Calculated properties

We ran r2SCAN+rVV10 on cubic In₃TaSe₄ (I-43m, no. 217) and found that its formation energy from the elements is -0.5 eV per atom.

We ran DFT (r2SCAN) on rhombohedral BeV₄Se₇S (R3m, no. 160) (temperature: 300) and found that its relative weight of four-phonon processes in the scattering of heat-conducting phonons at 300 K (r2SCAN Boltzmann transport) is 2.1 % and its MFP below which phonons contribute 50% of κ_lat at 300 K (r²SCAN, BTE) is 143.5 nm.

When La8LuSc5Al2O24 (P-1) is calculated with DFT (r2SCAN) (remark: without LO-TO splitting), the highest phonon wavenumber at q = 0 (without LO–TO splitting) is 701 1/cm.

We ran r2SCANh on LuBiS3 (Pnma) (remark: without LO-TO splitting) and found that its highest phonon wavenumber at q = 0 (without LO–TO splitting) is 328 1/cm.

We ran DFT (r2SCAN) on pyrite-type manganese diselenide and found that its compression modulus is 56 GPa. Experimentally, MnSe2 (Pa-3) has a bulk modulus of 56.1 GPa (powder, synchrotron X-ray diffraction in a diamond-anvil cell).

We ran hybrid DFT (HSE06) on BeGeN2 (I-42d) (temperature: 300) and found that its c-axis lattice thermal conductivity at 300 K from the Boltzmann transport equation with HSE06 is 91.67 W/m-K and its increase in lattice thermal conductivity on isotopic purification at 300 K (HSE06) is 21.6 %.

When orthorhombic InGa₂S₃ (Pnnm, no. 58) is calculated with hybrid DFT (HSE06), the calculated smallest direct band-gap energy Eg,dir is 2.41 eV.

When Be5PoTe4 (I-4) (temperature: 300) is calculated with r2SCAN+rVV10, the κph ∥ c (300 K, BTE, r2SCAN) is 33.95 W/m-K.

When trigonal Al₇Sn₂GeSiSb₇ (P3m1, no. 156) is calculated with hybrid DFT (HSE06), the calculated smallest direct band-gap energy Eg,dir is 0.69 eV.

When Mg3Cd2ZnSb12 (F222) (temperature: 300) is calculated with Boltzmann equation in PET-MAD, on a structure that the potential relaxed and DFT didn't, the Tr(κL)/3 at 300 K (BTE, ML interatomic potential) is 1.87 W/m-K, the isotropic average of κl at 300 K in the absence of isotopic disorder (MLFF-based Boltzmann transport calculation) is 1.89 W/m-K, the mean ratio of phonon linewidth to phonon frequency at 300 K from the Boltzmann equation with MLIP force constants is 1.61 %, the 4ph share of the total scattering rate of heat-carrying phonons at 300 K (phonon BTE with an ML potential) is 12.1 % and the thermal-conductivity-weighted median phonon mean free path at 300 K from the BTE with a machine-learning interatomic potential is 43.6 nm.

We ran ensemble Monte Carlo (on r2SCAN's valleys corrected by HSE06, with an input set by hand) on PbCd(BO3)2 (R-3) (bands: hse06, direction: fastest, kelvin: 300, field: 100, length: 50, deformation: 0.5) (remark: with an input chosen by hand, still rising where the simulation ends) and found that its peak drift velocity vp of electrons is 1.80 10⁷ cm/s.

When orthorhombic Cs₂CdSiO₄ (C222₁, no. 20) is calculated with r2SCAN+rVV10, the compression modulus is 57 GPa.